DFT results

[r2SCAN+U] monoclinic Mo9O26 (P2/c, No. 13): B0 = 99 GPa
[r²SCAN] CaCo2Ge2 (I4/mmm, No. 139): B0 = 85 GPa
[r²SCAN] Pr2SiP (Cmcm, No. 63): B0 = 77 GPa
[r²SCAN] Na3BiO3 (I-43m): B0 = 45 GPa
[r²SCAN] calcio-olivine (dicalcium silicate): B0 = 99 GPa [expt.: Ca2SiO4 (P21/c): bulk modulus 103 GPa (powder)]
[r²SCAN] HfTiP (Pnma): B0 = 165 GPa
[r²SCAN] Mn3Ga (Fm-3m, No. 225): B0 = 93 GPa
[r²SCAN] Fe2Co3Ge (P-3m1, No. 164): B0 = 200 GPa
[r2SCAN+U] Sr2CeMnO6 (P21/c, No. 14): B0 = 152 GPa
[r²SCAN] senarmontite (antimony(III) oxide): B0 = 17 GPa [expt.: bulk modulus 20 GPa (powder, X-ray diffraction in a diamond anvil cell)]
[r²SCAN] Y3FeAl3Si2 (P-62m, No. 189): B0 = 94 GPa
[r²SCAN] Dy4NiHg (F-43m, No. 216): B0 = 64 GPa